Simulation summary

Ba4ZnCdAs4 (space group Cm); PET-OMat-S (machine-learned potential) (remark: doubtful: this method may have relaxed the cell to another structure than the given one); volume 33.2 Å³ per atom
Cs2NaInH6 (space group Fm-3m); r²SCAN; energy of formation -0.21 eV per atom
ScRhNiHg (space group F-43m); HSEsol (remark: without LO-TO splitting); top optical phonon 219 cm⁻¹
IrPd (space group R-3m); GGA-PBEsol; volume 14.2 Å³ per atom
BeS (space group P-3m1); r2SCAN+D3(BJ); volume 15.6 Å³ per atom
Hf3SnO8 (space group I-42m), +3.6% biaxial strain in the (001) plane; DD-RSH-CAM; theoretical smallest direct gap 6.019 eV
SrAuSi (space group P63/mmc); PET-OMat-S (machine-learned potential); energy of formation -0.65 eV per atom
Li3SeH (space group Pm-3m); WC; volume 12.2 Å³ per atom
CaC2-II; HISS; theoretical band gap 3.80 eV
ilmenite NiTiO3 (space group R-3); r²SCAN (remark: not the ground state); volume 10.0 Å³ per atom [experiment: volume = 10.08 Å³/atom (diffraction)]
BaSr2ZrAl2O9 (space group P-3m1); optB88-vdW; density of states within about 0.4 eV of the Fermi level 0.630 states/eV per atom; energy of mixing from Sr3ZrAl2O9 and Ba3ZrAl2O9 in the P-3m1 structure 8.711 meV/atom
Ag2In2SeS3 (space group C2), (001)-plane biaxial strain: +1.5%, cell clamped out of plane; LDA; energy relative to the unstrained cell 4.623 meV/atom; mean in-plane stress, positive in tension 1.985 GPa
LaPd2B2C (space group I4/mmm); WC; energy of formation -0.55 eV per atom
Cs3RbTeHI (space group I4mm); r²SCAN; highest zone-centre vibration of the computed cell 632.3 cm⁻¹; energy of mixing from Cs4TeHI and Rb4TeHI in the I4mm structure 19.19 meV/atom
PtNiO4 (space group P2/m); OFR2; theoretical smallest direct gap 0.578 eV
Mg3Ca (space group Fm-3m), in the Mg3La lattice; LDA (remark: doubtful: the k-mesh, or the interpolation on it, may be too coarse); density of states within about 0.2 eV of the Fermi level 0.598 states/eV per atom; mean Fermi velocity 6.106 10⁵ m/s
HfZrAsP (space group R3m); GGA-PBEsol; energy of formation -1.31 eV per atom
Sc2AsPO6 (space group R3m); SevenNet-0 (machine-learned potential); volume 14.8 Å³ per atom
chalcopyrite CuGaS2; HSE06; theoretical band gap 2.18 eV [experiment: band gap = 2.4 eV (chalcopyrite)]
HfZrS2Se2 (space group Cm), uniaxial strain ∥ [010]: +1%; HSE06+D3; volume 24.5 Å³ per atom
Cd2Zn2S3Te (space group R3m), -2% biaxial strain parallel to (0001); HSE06; theoretical smallest direct gap 0.352 eV
KNaSe6At2 (space group R3); r²SCAN; lattice constant a 7.069 Å; lattice constant c 27.61 Å; density 3.986 g/cm³; mean distance to the nearest neighbour 2.729 Å
ScAgCuSi (space group F-43m); PET-MAD-S 1.6 (machine-learned potential) (remark: without LO-TO splitting); top optical phonon 243 cm⁻¹
LiAgPb2I6 (space group R3), at a pressure of 6 GPa; r²SCAN; change in volume -16.90 %